{"formula": "CoCuGaAs (010) surface", "sg": "Pmn21, #31", "case": "t_film = 5.8 Å", "xc": "RPBE", "remark": "doubtful: it includes the strain energy of another functional's geometry", "surface energy [J/m²]": 1.46}
{"formula": "FePI", "sg": "Pmn21, #31", "case": "neutral iron antisite on the phosphorus site (FeP), 24-site supercell, all Δμ = 0 relative to the elemental phases", "xc": "SevenNet-0 (machine-learned potential)", "defect formation energy [eV]": 2.54}
{"formula": "Hg3Zn3Se5Te", "sg": "P3m1, #156", "xc": "LAK", "remark": "doubtful: it includes the strain energy of another functional's geometry", "energy of formation [eV per atom]": -0.40}
{"formula": "LaGa2", "sg": "P6/mmm, #191", "case": "neutral gallium monovacancy (VGa), 24-atom supercell, Ga-rich conditions", "xc": "PBEsol", "defect formation energy [eV]": 2.11}
{"formula": "NdCo2Ge2", "sg": "I4/mmm", "xc": "PBEsol", "remark": "not the ground state", "lattice constant a [Å]": 3.933, "lattice constant c [Å]": 10.28, "density [g/cm³]": 8.509, "mean distance to the nearest neighbour [Å]": 2.468, "shortest distance between two atoms [Å]": 2.312, "expt.": "a = 4.038 Å (CeAl2Ga2 type)"}
{"formula": "γ-aluminum hydride (010) surface", "case": "t_film = 3.7 Å", "xc": "SevenNet-0+D3(BJ) (machine-learned potential)", "surface energy [J/m²]": 0.50}
{"formula": "Mg2AsI", "sg": "P3m1, #156", "xc": "PBEsol", "lattice constant a [Å]": 4.117, "lattice constant c [Å]": 7.179}
{"formula": "AlInGa2S6", "sg": "R3, #146", "xc": "rSCAN", "computed band gap [eV]": 1.39}
{"formula": "Na4OBr2", "sg": "I4/mmm", "xc": "LDA", "lattice constant a [Å]": 4.395, "lattice constant c [Å]": 14.51, "density [g/cm³]": 3.173, "mean distance to the nearest neighbour [Å]": 2.391, "shortest distance between two atoms [Å]": 2.197, "expt.": "a = 4.521, c = 14.908 Å (diffraction)"}
{"formula": "HfPtSi2", "sg": "Pmn21", "case": "(010) surface, 5.7 Å film", "xc": "PBEsol", "density of states within about 0.2 eV of the Fermi level [states/eV per atom]": 0.499}
{"formula": "YBi2O4Br", "sg": "P4/mmm, #123", "case": "substitutional iodine on the bromine site (IBr), 1 of 4 replaced", "xc": "PBEsol", "substitution energy [eV]": 0.51}
{"formula": "ordered Ca0.5Sr0.5F2", "sg": "R-3m, #166", "case": "neutral calcium monovacancy (VCa), 24-site supercell, all Δμ = 0 relative to the elemental phases", "xc": "SevenNet-0+D3(BJ) (machine-learned potential)", "defect formation energy [eV]": 13.98}
{"formula": "Tl2Ti2AsPSe10", "sg": "Cm", "case": "sheet, 2 layers", "xc": "rev-vdW-DF2", "ionization potential [eV]": 5.81}
{"formula": "Al3Zn (111) surface", "sg": "Pm-3m, #221", "case": "t_film = 13.9 Å", "xc": "PBE", "remark": "doubtful", "density of states within about 0.2 eV of the Fermi level [states/eV per atom]": 0.346}
{"formula": "MoReS4", "sg": "Cm, #8", "xc": "LDA", "remark": "doubtful: it includes the strain energy of another functional's geometry", "energy of formation [eV per atom]": -0.80}
{"formula": "TiMoN2 (11-20) surface", "sg": "P-3m1, #164", "case": "t_film = 9.9 Å", "xc": "LDA", "work function [eV]": 3.77}
{"formula": "IrPdGe", "sg": "P4/nmm, #129", "case": "substitutional lead on the germanium site (PbGe), 1 of 8 replaced", "xc": "r2SCAN", "lattice constant a [Å]": 3.906, "lattice constant c [Å]": 6.366, "mean distance from the doped site to its 5 nearest neighbours [Å]": 2.696, "change in volume per atom [%]": 2.541}
{"formula": "MoTe4Br", "sg": "P-1, #2", "case": "two-dimensional crystal, 2-layer slab", "xc": "PBE+D3(BJ)", "ionization potential [eV]": 4.88}
{"formula": "half-Heusler MgPtSb", "xc": "LDA", "remark": "doubtful: it includes the strain energy of another functional's geometry", "energy of formation [eV per atom]": -0.69}
{"formula": "Cs2LiCl3", "sg": "P21/m", "case": "Se substituting for Cl (7-fold site), 1 in 12", "xc": "PBE", "net spin moment of the cell [μB]": 1.002, "largest spin moment on one atom [μB]": 0.502}
{"formula": "Sn3S5Se", "case": "two-dimensional crystal", "xc": "PBE", "lattice constant a [Å]": 6.454, "mean distance to the nearest neighbour [Å]": 2.610, "height between the outermost atoms [Å]": 3.108, "mean distance from Sn to its 6 nearest neighbours [Å]": 2.622}
{"formula": "Hg2TeO4", "sg": "P2/c, #13", "xc": "r2SCAN+D3(BJ)", "density [g/cm³]": 7.502, "mean distance to the nearest neighbour [Å]": 1.961, "lattice constant a [Å]": 6.539, "lattice constant b [Å]": 4.943, "lattice constant c [Å]": 8.119, "β of the conventional cell [°]": 90.37}
{"formula": "ordered PbTe0.25S0.75", "sg": "Pm-3m, #221", "xc": "PBEsol", "volume [Å³ per atom]": 27.9}
{"formula": "Sb4S3Se3", "sg": "Pm", "case": "neutral S interstitial, 40-atom cell, from the pure elements", "xc": "r2SCAN+rVV10", "remark": "doubtful: it includes the strain energy of another functional's geometry", "defect formation energy [eV]": 0.79}
{"formula": "InSbSeTe2", "sg": "R3m", "case": "sheet, 2 layers", "xc": "LDA", "ionization potential [eV]": 5.26}
{"formula": "CdPbSeTe (11-20) surface", "sg": "P3m1, #156", "case": "t_film = 4.6 Å", "xc": "optB88-vdW", "remark": "doubtful: it includes the strain energy of another functional's geometry", "surface energy [J/m²]": 0.25}
{"formula": "ordered InSe0.75S0.25", "sg": "C2/m, #12", "case": "two-dimensional crystal, 1L", "xc": "r2SCAN", "remark": "doubtful", "electron affinity [eV]": 4.26}
{"formula": "Ba3Al2Si2", "sg": "Immm", "case": "neutral Si vacancy, 35-atom cell", "xc": "PBEsol", "mean outward shift of the defect site's first shell of neighbours [Å]": 0.038, "largest shift of a host atom [Å]": 0.090}
{"formula": "CuAl2-type Zr2Rh (101) surface", "case": "t_film = 10.5 Å", "xc": "r2SCAN", "surface energy [J/m²]": 1.83}
{"formula": "defect chalcopyrite cadmium gallium selenide", "xc": "PBEsol+D3", "computed band gap [eV]": 1.38, "expt.": "band gap = 2.43 eV (defect chalcopyrite, 298 K)"}
{"formula": "rutile CrO2", "sg": "P42/mnm", "case": "neutral O vacancy, 24-atom cell", "xc": "PBEsol", "mean outward shift of the defect site's first shell of neighbours [Å]": 0.182, "largest shift of a host atom [Å]": 0.275}
{"formula": "Cd3Zn2S4Se", "sg": "Cm, #8", "case": "neutral sulfur monovacancy (VS) (site 3 of 4), 30-atom supercell", "xc": "HSE06@PBE", "computed widest gap near the Fermi level [eV]": 1.659, "computed gap between filled and empty levels [eV]": 1.659}